Computed values

Q: What does PET-MAD-S 1.6 (machine-learned potential) give for Fr2AsOCl4F (space group I4mm) (-1.6% [001] uniaxial strain) (remark: without LO-TO splitting)?
A: The highest phonon wavenumber at q = 0 (without LO–TO splitting) is 825 1/cm.

Task: estimate the DFT-r2SCAN result for Cd2CsRbAs2 (space group P-3m1) (remark: without LO-TO splitting).
Answer: highest phonon wavenumber at q = 0 (without LO–TO splitting) 188 1/cm

Q: What does DFT-PBEsol give for calcium ferrite-type In2SrO4 ((010)-plane biaxial strain: -3%, cell clamped out of plane) (remark: without LO-TO splitting)?
A: The highest phonon wavenumber at q = 0 (without LO–TO splitting) is 636 1/cm.

Q: What does HISS+SOC give for Ba2RuZnN (space group P4/mmm) (remark: without LO-TO splitting)?
A: The highest phonon wavenumber at q = 0 (without LO–TO splitting) is 636 1/cm.

Q: What does DFT-PBEsol give for NaYRuH6 (space group F-43m) (-2.4% biaxial strain in the (111) plane) (remark: without LO-TO splitting)?
A: The highest phonon wavenumber at q = 0 (without LO–TO splitting) is 1859 1/cm.

Task: estimate the DFT-PBEsol result for SnZnNiCo (space group F-43m) (remark: without LO-TO splitting).
Answer: highest phonon wavenumber at q = 0 (without LO–TO splitting) 218 1/cm

Task: estimate the DFT-r2SCAN result for SrO3 (space group Aea2) (at 10 GPa) (remark: without LO-TO splitting).
Answer: highest phonon wavenumber at q = 0 (without LO–TO splitting) 947 1/cm

Task: estimate the SevenNet-0 (machine-learned potential) result for AgSrGe3 (space group I4mm) (remark: without LO-TO splitting).
Answer: highest phonon wavenumber at q = 0 (without LO–TO splitting) 194 1/cm

Q: What does DFT-PBEsol give for Rb2NaGaI4 (space group P2/m) (remark: without LO-TO splitting)?
A: The highest phonon wavenumber at q = 0 (without LO–TO splitting) is 126 1/cm.

Q: What does EAM (force field) give for Ti6PtPd (space group Pm-3) (remark: without LO-TO splitting)?
A: The highest phonon wavenumber at q = 0 (without LO–TO splitting) is 410 1/cm.

Q: What does PET-OMAD-S (machine-learned potential) give for AlGa2Ir3 (space group P4/mmm) (remark: without LO-TO splitting)?
A: The highest phonon wavenumber at q = 0 (without LO–TO splitting) is 356 1/cm.

Task: estimate the DFT-PBEsol result for MgCd2S3 (space group I-4m2) (+1.5% uniaxial strain along [001]) (remark: without LO-TO splitting).
Answer: highest phonon wavenumber at q = 0 (without LO–TO splitting) 350 1/cm

Task: estimate the DFT-r2SCAN result for rock-salt VC (space group Fm-3m) (+2.25% shear strain between [110] and [001]) (remark: without LO-TO splitting).
Answer: highest phonon wavenumber at q = 0 (without LO–TO splitting) 533 1/cm

Task: estimate the DFT-r2SCAN result for ZrCu2Na2Se4 (space group C2/m) (remark: without LO-TO splitting).
Answer: highest phonon wavenumber at q = 0 (without LO–TO splitting) 227 1/cm

Task: estimate the DFT-r2SCAN result for Zn5CdS4Se2 (space group P3m1) ([11-20]–[1-100] shear strain: +1.12%) (remark: without LO-TO splitting).
Answer: highest phonon wavenumber at q = 0 (without LO–TO splitting) 335 1/cm

Q: What does DFT-r2SCAN give for BiAu3Na2KSb (space group R3m) (remark: without LO-TO splitting)?
A: The highest phonon wavenumber at q = 0 (without LO–TO splitting) is 185 1/cm.

Task: estimate the DFT-PBEsol result for Sn2Cu (space group Fm-3m) (remark: without LO-TO splitting).
Answer: highest phonon wavenumber at q = 0 (without LO–TO splitting) 133 1/cm

Task: estimate the DFT-r2SCAN result for Ga2ScYN4 (space group C2/m) (remark: without LO-TO splitting).
Answer: highest phonon wavenumber at q = 0 (without LO–TO splitting) 652 1/cm

Q: What does DFT-PBEsol give for Ru2Ni2SrBaGe4 (space group C222) (remark: without LO-TO splitting)?
A: The highest phonon wavenumber at q = 0 (without LO–TO splitting) is 287 1/cm.

Q: What does DFT-PBEsol give for Y2LaNC2 (space group P-3m1) (remark: without LO-TO splitting)?
A: The highest phonon wavenumber at q = 0 (without LO–TO splitting) is 460 1/cm.

Task: estimate the SevenNet-0+D3(BJ) (machine-learned potential) result for Zn5S4Te (space group R3m) (remark: without LO-TO splitting).
Answer: highest phonon wavenumber at q = 0 (without LO–TO splitting) 299 1/cm

Task: estimate the DFT-r2SCAN result for Sn2AlLiO6 (space group R3) (remark: without LO-TO splitting).
Answer: highest phonon wavenumber at q = 0 (without LO–TO splitting) 723 1/cm

Task: estimate the DFT-HSE06 result for CuNb2CS2 (space group P3m1) (remark: without LO-TO splitting).
Answer: highest phonon wavenumber at q = 0 (without LO–TO splitting) 646 1/cm

Q: What does DFT-PBEsol give for Cu7Ge (space group Fm-3m) (remark: without LO-TO splitting)?
A: The highest phonon wavenumber at q = 0 (without LO–TO splitting) is 251 1/cm.

Q: What does PET-OMat-S (machine-learned potential) give for Fe3Ga (space group Immm) (+2% uniaxial strain along [010]) (remark: without LO-TO splitting)?
A: The highest phonon wavenumber at q = 0 (without LO–TO splitting) is 276 1/cm.

Task: estimate the PET-OMat-S+D3(BJ) (machine-learned potential) result for ZnCd4Se5 (space group I-4m2) (remark: without LO-TO splitting).
Answer: highest phonon wavenumber at q = 0 (without LO–TO splitting) 210 1/cm

Task: estimate the HSE06+D3 result for BeS (space group P-3m1) (-3% biaxial strain in the (0001) plane) (remark: without LO-TO splitting).
Answer: highest phonon wavenumber at q = 0 (without LO–TO splitting) 671 1/cm

Q: What does PET-MAD-S 1.6 (machine-learned potential) give for Ag3Zr2 (space group P4/nmm) (biaxial ε∥ = -2%, (100) plane) (remark: without LO-TO splitting)?
A: The highest phonon wavenumber at q = 0 (without LO–TO splitting) is 206 1/cm.

Q: What does DFT-r2SCAN give for GaRu3NbTi (space group Amm2) (+3% [001] uniaxial strain) (remark: without LO-TO splitting)?
A: The highest phonon wavenumber at q = 0 (without LO–TO splitting) is 272 1/cm.

Q: What does DFT-r2SCAN give for Sn7C (space group Pmm2) (remark: without LO-TO splitting)?
A: The highest phonon wavenumber at q = 0 (without LO–TO splitting) is 498 1/cm.

Q: What does PET-OMat-S (machine-learned potential) give for delafossite AgInO2 (space group R-3m) (+2.4% uniaxial strain along [1-100]) (remark: without LO-TO splitting)?
A: The highest phonon wavenumber at q = 0 (without LO–TO splitting) is 558 1/cm.
When unstrained AgInO2 (3-layer polytype, R-3m) is measured, the highest zone-centre phonon is 614 cm⁻¹ (powder, Raman).

Task: estimate the DFT-r2SCAN result for Pd7Ti (space group Fm-3m) (biaxial ε∥ = +3%, (001) plane) (remark: without LO-TO splitting).
Answer: highest phonon wavenumber at q = 0 (without LO–TO splitting) 226 1/cm